Simulation summary

Fe₃N₂ (I4/mmm), uniaxial strain ε = +0.75% along [100] by r²SCAN (remark: not the ground state; doubtful: the cells may be in different spin or electronic states, so their differences needn't come from the stated change) -> lattice constant c 11.63 Å, ρ 6.568 g/cc, mean distance to the closest neighbouring atom 1.934 Å, distance from iron to the closest atom in its first coordination shell 1.848 Å, longest Fe–X distance (X = first-shell neighbor) 2.086 Å, mean ε_trans -0.094 %
ScCu₄Zn (F-43m) by OFR2 -> computed E_gap 0.00 eV
BiSCl (P6₃mc) by rev-vdW-DF2 -> volume per atom 28.0 A^3/atom; vs experimental value: BiSCl (Pnma): volume 25.79 Å³/atom (diffraction)
AgCd₂Ga (R3m) by GGA-PBEsol -> volume per atom 18.8 A^3/atom
MoFe₃Si₂ (P4/mmm) by GGA-PBEsol -> volume per atom 11.0 A^3/atom
Ti4AgZn (P4/mmm) by vdW-DF-cx -> density of states within about 0.4 eV of the Fermi energy 0.847 states/eV per atom
gamma-H₄NBr, uniaxial strain ε = +0.75% along [100] by B3LYP -> computed smallest direct gap 5.890 eV
CaMg2CdO4 (Cmmm) by HSE -> heat of formation -2.26 eV atom⁻¹
Ba3GaO5 (I4/mcm) by GGA-PBEsol -> bulk modulus K 76 GPa
Mg₃ZnSeTe₃ (Cm), (100) in-plane biaxial strain of +1.5% by DSH -> computed E_gap 3.03 eV
SiSeSF₅ (Cm) by LDA -> volume per atom 14.1 A^3/atom
IrNiCu (I4mm) by PBEsol+DMFT -> highest long-lived on-site d-electron moment in the paramagnetic (PM) phase 0.181 Bohr magnetons, largest instantaneous d-shell magnetic moment 1.045 Bohr magnetons, quasiparticle mass enhancement 1/Z 1.290
LiAgAl2Te2Se2 (C2) by BEEF-vdW -> heat of formation -0.67 eV atom⁻¹
Cd₃ZnSe₄ (P-4m2) by DD-RSH-CAM -> computed smallest direct gap 2.079 eV
Ta2Ni3Ir (R-3m) by GGA-PBEsol -> lowest ω_opt(Γ) (< 0 if imaginary) -26.11 1/cm
NbRu₂CN₂ (Amm2) by SevenNet-0 (machine-learned potential) -> volume per atom 10.6 A^3/atom
CuSiP₂ (I-42d) by r²SCAN -> lowest ω_opt(Γ) (< 0 if imaginary) 108.6 1/cm
LiAuSi2 (P-6m2) by r²SCAN -> volume per atom 31.1 A^3/atom
In₂Ga₂S₃Se (R3m), (0001) in-plane biaxial strain of +1% by r2SCAN+D3(BJ) -> computed E_gap 1.08 eV
RbSnSb (P3m1) by PET-OMAD-S (machine-learned potential) -> heat of formation -0.33 eV atom⁻¹
Cs₂KCoH₆ (Fm-3m) by MACE-MPA-0 (machine-learned potential) -> polycrystalline shear modulus in the Voigt-Reuss-Hill approximation 10.98 GPa, E_VRH 28.44 GPa, elastic stiffness constant C11 34.70 GPa, elastic stiffness constant C12 17.46 GPa, elastic stiffness constant C44 12.90 GPa, Poisson's ratio (Voigt–Reuss–Hill average) 0.296
Mg₂Hg₂S₃Te (Cmmm) by PET-OMat-S (machine-learned potential) -> heat of formation -0.54 eV atom⁻¹
Cu₂CdSiO₃Se (Cm) by GGA-PBEsol (remark: without LO-TO splitting) -> highest phonon wavenumber at q = 0 (without LO–TO splitting) 870 1/cm
Zr₆Sn₂O (Fm-3m) by PET-OMat-S (machine-learned potential) -> lowest ω_opt(Γ) (< 0 if imaginary) 83.03 1/cm